Within DFT-PBE, InCaAs (P-62m) is found to have a cell volume per atom of 26.1 Å³ per atom.

ordered NiGe<sub>0.25</sub>Si<sub>0.75</sub> (Pm) (+1.6% biaxial strain in the (001) plane) was studied in GFN1-xTB (tight binding) (remark: doubtful: it relaxed to a cell whose proportions differ from the given one's by over 8%), where its ΔE vs. the undeformed cell equals 2.830 meV/atom and its mean biaxial stress (tension positive) equals 2.045 GPa.

ordered CdS0.25Se0.25Te0.5 (#6) was studied in Stillinger-Weber (force field), where its lowest ω<sub>opt</sub>(Γ) (< 0 if imaginary) equals 57.95 cm-1.

Within DFT-PBE, a sheet of WTe2 (on the lattice of SnTe2) is found to have an average nearest-neighbour interatomic distance of 2.837 Å, a vertical height h between the lowest and highest atoms of 3.075 Å and a ⟨d<sub>NN</sub>⟩ (W site, 6-fold coordination) of 2.837 Å.

Within rigid-ion Morse (force field), Sn<sub>2</sub>AlLiO<sub>6</sub> (R3) is found to have a K<sub>0</sub> of 170 GPa.

Na2Li3F5 (I4/mmm) was studied in PET-MAD-S 1.6 (machine-learned potential), where its E<sub>form</sub> equals -3.05 eV atom⁻¹.

In the lab, CuSe (P63/mmc) shows a volume of 19.31 Å³/atom (diffraction). Within PBE+D3(BJ), CuSe (P4/nmm) is found to have a cell volume per atom of 18.1 Å³ per atom.

Ta3NiSi4 (Pm) was studied in PET-OMat-S (machine-learned potential), where its E<sub>form</sub> equals -0.33 eV atom⁻¹.

ordered Ge<sub>0.5</sub>Si<sub>0.5</sub>O<sub>2</sub> (I-4) (on the lattice of SnSiO4) was studied in HSE06@PBE, where its theoretical bandgap equals 6.24 eV.

Within PET-OMAD-S (machine-learned potential), TiAlHf<sub>2</sub>C<sub>4</sub> (Pmmm) (+0.5% uniaxial strain along [100]) is found to have a ΔE vs. the undeformed cell of 0.319 meV/atom and a uniaxial stress (+ tensile, − compressive) of 1.841 GPa.

V<sub>4</sub>HgCdO<sub>8</sub> (F-43m) was studied in DFT (LDA) (remark: not the ground state), where its total magnetic moment per atom equals 0.53 μ_B/atom.

VMn<sub>3</sub>Na<sub>2</sub>O<sub>8</sub> (R-3m) was studied in DFT (LDA), where its total magnetic moment per atom equals 0.68 μ_B/atom.

Within DFT (LDA), CdI2-type SnSe<sub>2</sub> is found to have a shear modulus (VRH average) of 21.16 GPa, an E<sub>Hill</sub> of 54.70 GPa, an elastic tensor component C<sub>11</sub> of 108.4 GPa, an elastic tensor component C<sub>12</sub> of 34.06 GPa, an elastic tensor component C<sub>13</sub> of 29.74 GPa and an elastic tensor component C<sub>33</sub> of 40.88 GPa.

MoZrC<sub>2</sub> (P4/mmm) (-0.75% biaxial strain in the (001) plane) was studied in PET-OMAD-S (machine-learned potential), where its cell volume per atom equals 11.2 Å³ per atom.

Al<sub>2</sub>InSc<sub>2</sub>N<sub>5</sub> (I4/mmm) (-1% uniaxial strain along [001]) was studied in MACE-MPA-0+D3(BJ) (machine-learned potential), where its cell volume per atom equals 10.5 Å³ per atom.

Within GFN1-xTB (tight binding), zinc-blende Si<sub>0.5</sub>Ge<sub>0.5</sub> is found to have a cell volume per atom of 23.1 Å³ per atom.

Measurements on BaSi2 (P6/mmm) at ambient pressure find a volume of 26.87 Å³/atom (diffraction). BaSi<sub>2</sub> (P6/mmm) (at 1 GPa) was studied in SevenNet-0 (machine-learned potential), where its cell volume per atom equals 25.1 Å³ per atom.

In the lab, unstrained SiC (3C (zinc blende), F-43m) shows a highest zone-centre phonon of 797.5 cm⁻¹ (292 K, FTIR reflectance). Within MEAM (force field), SiC (R-3m) (+1.6% uniaxial strain along [11-20]) (remark: without LO-TO splitting) is found to have a maximum zone-center phonon frequency (no LO-TO splitting) of 1496 cm-1.

MoWS<sub>2</sub>Se<sub>2</sub> (P3m1) (-4.5% biaxial strain in the (0001) plane, other dimensions held) was studied in DFT (LDA), where its ΔE vs. the undeformed cell equals 72.13 meV/atom and its mean biaxial stress (tension positive) equals -15.67 GPa.

When unstrained Sb2Te3 (R-3m) is measured, the band gap is 0.3 eV (300 K). Within PBE+D3, Sb<sub>2</sub>Te<sub>3</sub> (R-3m) (+0.5% biaxial strain in the (0001) plane) is found to have a theoretical bandgap of 0.00 eV.

TiLuTeO<sub>6</sub> (P312) was studied in MACE-MPA-0 (machine-learned potential), where its E<sub>form</sub> equals -2.55 eV atom⁻¹.

Within PBE+D3(BJ), ordered ZnSe<sub>0.5</sub>Te<sub>0.5</sub> (Cm) is found to have a total-energy difference E − E(ordered P3m1) of -5.178 meV/atom.

Within DFT (LDA), Ir<sub>4</sub>InLiO<sub>8</sub> (F-43m) (remark: doubtful) is found to have a density of states N(E) averaged over approximately E<sub>F</sub> ± 0.4 eV of 0.350 states/eV per atom.

Within DFT-PBEsol, Zn<sub>3</sub>CuO<sub>4</sub> (P3m1) is found to have a density of 5.754 g/cm3, an average nearest-neighbour interatomic distance of 1.955 Å, an a of 3.215 Å, a lattice constant c of 10.44 Å and a ⟨d<sub>NN</sub>⟩ (Cu site, 4-fold coordination) of 1.959 Å.

Ru3Ir2Co (P-3m1) (+1.5% uniaxial strain along [0001]) was studied in PW91, where its density of states N(E) averaged over approximately E<sub>F</sub> ± 0.2 eV equals 1.067 states/eV per atom, its degree of spin polarisation around E<sub>F</sub> equals -10.01 % and its maximum site-projected spin moment equals 1.388 μ_B.

AlTi (P-6m2) (+1.6% biaxial strain in the (11-20) plane) was studied in DFT-r2SCAN, where its lowest ω<sub>opt</sub>(Γ) (< 0 if imaginary) equals 167.6 cm-1.

Within DFT-PBE, ZnBa<sub>2</sub>SO<sub>6</sub> (Fm-3m) is found to have a density of 6.215 g/cm3, an average nearest-neighbour interatomic distance of 2.007 Å, an a of 7.938 Å and a ⟨d<sub>NN</sub>⟩ (S site, 6-fold coordination) of 1.744 Å.

Experiment gives GaP (F-43m) a smallest direct gap of 2.88 eV (0 K, optical absorption). zinc-blende GaP was studied in HSEsol, where its theoretical smallest direct gap equals 2.848 eV.

Within PBE+D3(BJ), a two-dimensional structure of BiSbTe<sub>3</sub> is found to have an E<sub>vac</sub> − E<sub>VBM</sub> of 5.05 eV.

Sn<sub>6</sub>Re<sub>6</sub>Gd (P6/mmm) was studied in PBE+U, where its total magnetic moment per atom equals 0.54 μ_B/atom.

A two-dimensional structure of PtSn<sub>2</sub>VS<sub>8</sub> (+0.8% biaxial strain in its plane) was studied in DFT (LDA), where its total magnetic moment per atom equals 0.08 μ_B/atom.

Experimentally, FeB (Pnma) has a volume of 8.23 Å³/atom (300 K, diffraction). Within DFT-PBEsol, beta-FeB (Pnma) (spins alternating (010) planes) is found to have a cell volume per atom of 7.8 Å³ per atom.